Formula  Space group  System  Functional  Remark  Result  observed
BaMnSb₂  I4/mmm, No. 139  -  SevenNet-l3i5 (machine-learned potential)  -  volume 31 Å³ per atom  volume = 31.22 Å³/atom (diffraction)
Ge₂SSe  P4/mmm, No. 123  -  PBEsol  -  elastic constant C44 26.51 GPa; Poisson's ratio (Hill average) 0.212; longitudinal speed of sound in a polycrystal 4.993 km/s; transverse speed of sound in a polycrystal 3.018 km/s; elastic Debye temperature 360.1 K  -
Cu3Cl2Br  I4/mmm  -  PBE  -  lowest optical phonon at the zone centre (negative if imaginary) -54.82 cm⁻¹  -
Pt5NiGe2Si  Pm  -  MACE-MPA-0 (machine-learned potential)  -  shear modulus (Hill average) 33.45 GPa; Young's modulus (Hill average) 94.39 GPa; Poisson's ratio (Hill average) 0.411; longitudinal speed of sound in a polycrystal 3.847 km/s; transverse speed of sound in a polycrystal 1.497 km/s; elastic Debye temperature 205.2 K  -
Hf₂CH  R-3m, No. 166  -  rVV10  -  energy of formation -0.6 eV per atom  -
ScIn3N4  Pm-3m  -1.2% uniaxial strain along [111]  PBE  -  energy relative to the unstrained cell 1.750 meV/atom; uniaxial stress, positive in tension -3.512 GPa  -
K2TaNbO6  P4mm  +1% biaxial strain in the (001) plane  revPBE  -  theoretical smallest direct gap 2.325 eV  -
RbOs₂C₆  Fd-3m, No. 227  at the lattice parameters of RbOs₂O₆  r2SCAN+rVV10  doubtful: the cell isn't fully relaxed  density of states within about 0.4 eV of the Fermi level 0.695 states/eV per atom; largest spin moment on one atom 0.000 μB  -
In₂AlP₂As  Imm2, No. 44  uniaxially strained by -1% along [010]  GLLB-SC  -  hole mass (harmonic mean over directions) 0.237 m_e  -
CaZrRh2In10  Pmmm  -  r2SCAN  -  theoretical band gap 0.0 eV  -
WMoS₂Se₂  R3m, No. 160  pressure: 2 GPa  PBE+D3(BJ)  -  theoretical smallest direct gap 1.550 eV  WMoS2Se2 (alloy, P63/mmc): optical gap = 1.74 eV (nanostructure, UV-Vis absorbance)
ReO3-type tungsten trioxide  -  -  PET-OMAD-S (machine-learned potential)  -  shear modulus (Hill average) 125.0 GPa; Young's modulus (Hill average) 318.3 GPa; elastic constant C11 614.2 GPa; elastic constant C12 43.82 GPa; elastic constant C44 66.56 GPa  -